DFT results

* tetragonal Co2SrGeP (I4mm, #107): BLYP (remark: doubtful: it includes the strain energy of another functional's geometry) formation energy -0.55 eV/atom
* hexagonal CrN2 (P-6m2, #187): MS2 volume 7.8 Å³/atom
* Cd5SSe3Te (R3m), at 2 GPa: Stillinger-Weber (force field) volume 27.2 Å³/atom
* tetragonal Ga2ZnHf (P4/mmm, #123), cell parameters taken from TiZnGa2: r²SCAN mean distance to the nearest neighbour 2.749 Å, mean distance from the Hf site to its 12 nearest neighbours 2.759 Å
* rhombohedral Mo2V5 (R-3m, #166): RPA@r²SCAN formation energy -0.08 eV/atom
* tetragonal CdAu2SiSe4 (I-42m, #121): PET-OMAD-S (machine-learned potential) (remark: without LO-TO splitting) highest zone-center phonon 376 cm-1
* α-V2O5: HSE06 calculated smallest direct gap 3.697 eV [observed: smallest direct gap 2.3 eV (powder, diffuse reflectance)]
* Al2CS (I-42d): rMS-RPBEl formation energy -0.58 eV/atom
* hexagonal CaBaSe2 (P6_3/mmc, #194): PBEsol volume 29.7 Å³/atom
* AuAlS2 (I-42d): PBEsol lowest optical phonon at the zone centre (negative if imaginary) -31.83 cm⁻¹
* monoclinic InCa2SbO6 (C2/m, #12): r²SCAN+D3(BJ)-ATM mean electronic relative permittivity 3.868, long-wavelength refractive index (mean over directions) 1.967
* monoclinic AuPS2 (Pm, #6): r²SCAN+D4 lowest optical phonon at the zone centre (negative if imaginary) 104.2 cm⁻¹
* L12 Fe3Pt (Pm-3m), -2.4% biaxial strain in the (110) plane: LDA (VWN) calculated band gap 0.00 eV
* tetragonal ZnRbP (P4/nmm, #129): r²SCAN0 calculated band gap 1.83 eV
* Hf6ScInN2 (Amm2): HSE06 calculated band gap 0.00 eV
* thortveitite-type In2Ge2O7 (C2/m): r²SCAN density 5.665 g/cm³, mean distance to the nearest neighbour 1.814 Å, lattice constant a 6.701 Å, lattice constant b 8.824 Å, lattice constant c 4.944 Å, β of the conventional cell 102.5 ° [observed: a = 6.647, b = 8.773, c = 4.918 Å (300 K, X-ray diffraction, on the paper's own axes)]
* tetragonal Ag2BeSiO4 (I-4, #82): MACE-MPA-0 (machine-learned potential) (remark: without LO-TO splitting) highest zone-center phonon 848 cm-1
* cubic HfMg4GeO8 (F-43m, #216): PET-OMat-S (machine-learned potential) volume 11.1 Å³/atom
* monoclinic Mo2SSe3 (C2/m, #12), cell parameters taken from Zr2SSe3: PBEsol+DMFT largest lasting moment of a d shell in the paramagnet 1.902 μB, largest instantaneous moment of a d shell 2.481 μB
* orthorhombic Ca2BaS3 (Immm, #71): HSE06 calculated band gap 3.23 eV
* B2 AlY: r²SCAN density of states within about 0.2 eV of the Fermi level 0.332 states/eV per atom, mean Fermi velocity 6.035 10⁵ m/s, Drude plasma energy (mean over directions) 3.755 eV, resistivity times mean free path, ρλ (mean over directions) 22.96 10⁻¹⁶ Ω m²
* trigonal Zn2Mg2S3Se (P3m1, #156): PBEsol calculated band gap 2.02 eV
* CuAuSn (I4/mmm), +1% biaxial strain in the (001) plane: r²SCAN (remark: without LO-TO splitting) highest zone-center phonon 174 cm-1
* ScGaZnO4 (R3m), +1.5% biaxial strain in the (0001) plane, other dimensions held: HSE06 calculated smallest direct gap 4.123 eV